Simulation summary

| Formula | Space group | System | Theory | Remark | Volume per atom [A^3/atom] | lab value |
|---|---|---|---|---|---|---|
| Fe2 Ni1 | I4/mmm | P = 4.5 GPa | WC | - | 10.7 | - |
| In3Ga3PAs5 | Pmm2 | - | GGA-PBEsol | - | 24.9 | - |
| Br3 Ca4 I1 Si1 | P-43m | - | PET-OMat-S (machine-learned potential) | - | 38.4 | - |
| β-MoSi2 | - | - | GGA-PBE | - | 13.5 | MoSi2 (I4/mmm): volume = 13.42 Å³/atom (diffraction) |
| Co1 Cu1 In2 | P-6m2 | P = 9 GPa | PET-OMat-S (machine-learned potential) | - | 15.8 | - |
| Fe2Ni5 | R-3m | - | GGA-PBEsol | - | 10.6 | - |
| Ba5Co2Cr3O14 | P1 | - | PBE+U | - | 14.8 | - |
| Ba1 Nb2 O6 Sr1 | P4/mmm | - | r²SCAN | - | 13.5 | - |
| Mo5 N8 W3 | C2/m | - | GGA-PBEsol | - | 9.8 | - |
| C4 Hf1 Si3 | P-4m2 | - | GGA-PBEsol | - | 11.6 | - |
| A15 Nb3Al | Pm-3n | under biaxial strain of -3% in the (001) plane | GGA-PBEsol | - | 16.4 | - |
| Pb5 Se1 Te4 | R-3m | -1.5% uniaxial strain parallel to [11-20] | GGA-PBEsol | - | 32.2 | - |
| Ge9 Si2 Sn1 | Cm | - | r²SCAN | - | 23.2 | - |
| Ge9Si | R3m | +1% uniaxial strain along [11-20] | MACE-MPA-0 (machine-learned potential) | - | 23.1 | - |
| C1 Na2 Ni2 S1 | P4mm | under biaxial strain of +1% in the (001) plane | PET-MAD-S 1.6 (machine-learned potential) | doubtful: it relaxed to a cell whose proportions differ from the given one's by over 8% | 18.1 | - |
| CuInI4 | R-3m | -1.5% biaxial strain in the (0001) plane | PBE+D3(BJ) | - | 31.0 | - |